Calculated properties

Crystal & Space group & measured & Method & Remark & Heat of formation [eV per atom] \\
\hline
PdSn₄ & Ccce, #68 & formation enthalpy -135 kJ/mol, or -0.2798 eV/atom & vdW-DF-C09 & - & -0.27 \\
ZnSiN2 & P3m1 & - & PET-OMAD-S (machine-learned potential) & - & -0.62 \\
La₂NAs & P3m1, #156 & - & DFT-LDA & - & -1.08 \\
Pb₂HfTiO₆ & P4/mmm, #123 & - & DFT (PBE) & doubtful: it includes the strain energy of another functional's geometry & -2.46 \\